Task: estimate the DFT (r2SCAN) result for LuYO3 [No. 155].
Answer: volume per atom 14.1 Å³ per atom

As measured, TaSi2 (P6422) has a volume of 14.47 Å³/atom (diffraction).
Task: estimate the PET-OMat-S (machine-learned potential) result for hexagonal TaSi2.
Answer: volume per atom 14.7 Å³ per atom

Task: estimate the PET-OMAD-S (machine-learned potential) result for HgZn4Se3Te2 [R3m].
Answer: volume per atom 25.7 Å³ per atom

Q: What does MACE-MPA-0 (machine-learned potential) give for NbTiZrN3 [No. 44]?
A: The volume per atom is 11.0 Å³ per atom.

When Rh (Fm-3m) is measured, the volume is 13.75 Å³/atom (diffraction).
Q: What does DFT (PBEsol) give for hcp Rh?
A: The volume per atom is 13.6 Å³ per atom.

Task: estimate the DFT (r2SCAN) result for TaInS2Se2 [No. 14].
Answer: volume per atom 21.7 Å³ per atom

Task: estimate the MACE-MPA-0 (machine-learned potential) result for CuRuWTi [No. 99].
Answer: volume per atom 14.3 Å³ per atom

Task: estimate the DFT (PBEsol) result for ordered InP0.5Sb0.5 [No. 156].
Answer: volume per atom 29.6 Å³ per atom

Task: estimate the DFT (LDA) result for ordered ZnSi0.75Ge0.25N2 [No. 1].
Answer: volume per atom 10.3 Å³ per atom

Task: estimate the DFT (r2SCAN) result for MgCd4HgSeS5 [Cm].
Answer: volume per atom 25.7 Å³ per atom

In the lab, KI (Fm-3m) shows a volume of 44.09 Å³/atom (diffraction).
Task: estimate the DFT (PBE) result for CsCl-type KI.
Answer: volume per atom 40.7 Å³ per atom

Task: estimate the DFT (PBE) result for AlZr [P-6m2].
Answer: volume per atom 20.0 Å³ per atom

Task: estimate the DFT (r2SCAN) result for Ga3In2AlAs6 [No. 157].
Answer: volume per atom 24.6 Å³ per atom

Q: What does DFT (r2SCAN) give for In4Se3S [Pm-3m]?
A: The volume per atom is 24.6 Å³ per atom.

Task: estimate the PET-OMAD-S (machine-learned potential) result for Al3PSb2 [Cm].
Answer: volume per atom 25.8 Å³ per atom

Task: estimate the DFT (PBE) result for TaNb5P6 [Imm2].
Answer: volume per atom 16.0 Å³ per atom

Q: What does r²SCAN+D3(BJ) give for MoPI [No. 186]?
A: The volume per atom is 20.8 Å³ per atom.

Task: estimate the DFT (PBEsol) result for PbSnSrBaO6 [No. 216].
Answer: volume per atom 14.5 Å³ per atom

Task: estimate the DFT (PBE) result for ZnBeSe2 [No. 156].
Answer: volume per atom 20.4 Å³ per atom

Task: estimate the DFT (PBE) result for ordered Mg0.4Zn0.6O [No. 44].
Answer: volume per atom 12.4 Å³ per atom

In the lab, Nb2O5 (C2/c) shows a volume of 11.91 Å³/atom (diffraction).
Q: What does r²SCAN+rVV10 give for Nb2O5 [No. 59]?
A: The volume per atom is 13.9 Å³ per atom.

Experimentally, HfSiO4 (I41/amd) has a volume of 10.73 Å³/atom (diffraction).
Q: What does DFT (PBEsol) give for scheelite-type HfSiO4?
A: The volume per atom is 9.7 Å³ per atom.

Q: What does DFT (PBEsol) give for VNbTiWO8 [No. 6]?
A: The volume per atom is 10.8 Å³ per atom.

Q: What does PET-MAD-S 1.6 (machine-learned potential) give for Sn2Si2Ge3C [No. 8]?
A: The volume per atom is 21.5 Å³ per atom.

Q: What does PET-OMAD-S (machine-learned potential) give for ordered Sc0.5In0.25Al0.25N [No. 12]?
A: The volume per atom is 10.8 Å³ per atom.

Experimentally, Bi4Te3 (R-3m) has a volume of 34.22 Å³/atom (diffraction).
Q: What does DFT (PBE) give for pilsenite (Bi4Te3) [R-3m]?
A: The volume per atom is 36.0 Å³ per atom.

As measured, GeS (Pnma) has a volume of 20.54 Å³/atom (diffraction).
Q: What does DFT (LDA) give for α-GeS?
A: The volume per atom is 19.1 Å³ per atom.

Task: estimate the PET-OMAD-S (machine-learned potential) result for In3Al3P5As [No. 1].
Answer: volume per atom 23.2 Å³ per atom

As measured, Na2S (Fm-3m) has a volume of 23.39 Å³/atom (diffraction).
Task: estimate the PET-OMat-S (machine-learned potential) result for anticotunnite Na2S.
Answer: volume per atom 21.8 Å³ per atom

Task: estimate the DFT (PBEsol) result for WTi [No. 221].
Answer: volume per atom 15.5 Å³ per atom

Q: What does DFT (PBEsol) give for ordered InP0.25As0.75 [No. 6]?
A: The volume per atom is 27.5 Å³ per atom.

Measurements on ZnTe (F-43m) find a volume of 28.22 Å³/atom (diffraction).
Q: What does DFT (PBEsol) give for zinc-blende ZnTe?
A: The volume per atom is 27.8 Å³ per atom.